Computed values

[GGA-PBEsol] InGa₂P₂Sb(010) slab in Imm2, orthorhombic, 10.3 Å thick film: surface energy per unit area = 0.65 J/m^2
[PET-MAD-S 1.6 (machine-learned potential)] copper germanide(100) slab in I4/mmm, tetragonal, 14.7 Å thick film: surface energy per unit area = 1.31 J/m^2
[GGA-PBEsol] TiNbSi₄(110) slab in F222, orthorhombic, 6.2 Å thick film: DOS within ~0.2 eV of E_F = 0.643 states/eV per atom
[HSE12s] LaH₂Cl, neutral vacant H site (VH) (6-fold site) in a sheet, simulation box of 72 atoms: electron affinity χ = 3.81 eV
[GGA-PBEsol] Zr₆RuTe₂ in P6̄2m, hexagonal: bulk modulus = 126 GPa
[HSE] Zn₂HgIn₃P₃S₃ in Cm, monoclinic: theoretical density = 5.000 g/cc, average distance from each atom to its closest neighbor = 2.436 Å, cell length a = 7.077 Å, unit-cell edge length b = 12.27 Å, c = 7.026 Å, angle between the a and c axes of the conventional cell = 109.6 °
[DFT-LDA] ordered Mg₀.₅Zn₀.₅TiPd₂ in R3̄m, rhombohedral, neutral vacant Zn site (VZn), simulation box of 32 atoms: DOS within ~0.4 eV of E_F = 0.884 states/eV per atom
[GGA-PBEsol] Ag₂Cr₂SiS₆(010) slab in C2/m, monoclinic, 10.2 Å thick film (remark: not the ground state): calculated energy band gap = 0.29 eV
[GGA-PBEsol] RuNiAl(001) slab in Cmcm, orthorhombic, 5.7 Å thick film: surface energy per unit area = 2.29 J/m^2
[rMS-RPBEl] WCr₄Al in F4̄3m, cubic, substitutional Mn impurity at the Cr site (MnCr), sublattice concentration 1/16 (remark: doubtful: it includes the strain energy of another functional's geometry): energy of substitution = -0.08 eV
[revM06] stannite copper cadmium tin sulfide in I4̄2m, tetragonal, substitutional As impurity at the Cd site (AsCd), sublattice concentration 1/4: calculated largest energy gap near the Fermi level = 0.501 eV, calculated HOMO-LUMO energy gap ΔE_HL = 0.000 eV [experiment: undoped Cu2CdSnS4 (I-42m): band gap 1.38 eV]
[r²SCAN] Mg₁₅Bi in P6̄m2, hexagonal: DOS within ~0.4 eV of E_F = 0.404 states/eV per atom
[PET-MAD-S 1.6 (machine-learned potential)] Cu₄Zn₈Sn in C2/m, monoclinic, substitutional Hg impurity at the Zn site (HgZn) (14-fold site), sublattice concentration 1/16: energy of substitution = 0.52 eV
[HSE] AgMnO4 in P21/c: formation enthalpy = -0.49 eV per atom
[r2SCAN+rVV10+SOC] Ti₃Ga(001) slab in Pmmn, orthorhombic, 10.2 Å thick film: work function Φ = 4.02 eV
[GGA-PBEsol] ordered HgSe₀.₁₂₅Te₀.₈₇₅ in P4̄2m, tetragonal: shear modulus (VRH average) = 13.92 GPa, Young's modulus (Voigt–Reuss–Hill average) = 37.69 GPa, second-order elastic constant C11 = 53.55 GPa, second-order elastic constant C12 = 37.91 GPa, second-order elastic constant C13 = 37.86 GPa